We ran vdW-DF-C09 on bcc Mo and found that its volume is 15 Å³/atom. In experiments on it, the volume is 15.58 Å³/atom (diffraction). When ZnGeN2 in R-3m (+2.4% biaxial strain in the (0001) plane) is calculated with PBEsol, the lattice constant a is 3.025 Å, the lattice constant c is 14.89 Å, the density is 7.006 g/cm³, the mean distance to the nearest neighbour is 2.103 Å, the shortest distance from Ge to its first shell of neighbours is 2.061 Å and the longest distance from Ge to its first shell of neighbours is 2.061 Å. We ran PBE on Ru2Al3 in I4/mmm, No. 139 and found that its volume is 14 Å³/atom. When W2RuCu in I4/mmm is calculated with r2SCAN, the energy of formation is 0.3 eV/atom. When fluorite-type AuGa2 (-1.5% uniaxial strain along [001]) is calculated with PBEsol, the volume is 19 Å³/atom. As measured, unstrained AuGa2 (Fm-3m) has a volume of 18.57 Å³/atom (diffraction). When L11 PtCu in R-3m, No. 166 (at 3 GPa) is calculated with r2SCAN, the density of states within about 0.2 eV of the Fermi level is 0.382 states/eV per atom and the mean Fermi velocity is 8.117 10⁵ m/s. When chalcopyrite AgGaS2 in I-42d is calculated with HSE06@PBE, the computed band gap is 2.2 eV. In experiments on it, the band gap is 2.56 eV. We ran r2SCAN on SiSn in Imm2, No. 44 and found that its density is 4.263 g/cm³, its mean distance to the nearest neighbour is 2.482 Å, its lattice constant a is 4.248 Å, its lattice constant b is 7.354 Å, its lattice constant c is 7.321 Å and its mean distance from the Sn site to its 4 nearest neighbours is 2.669 Å.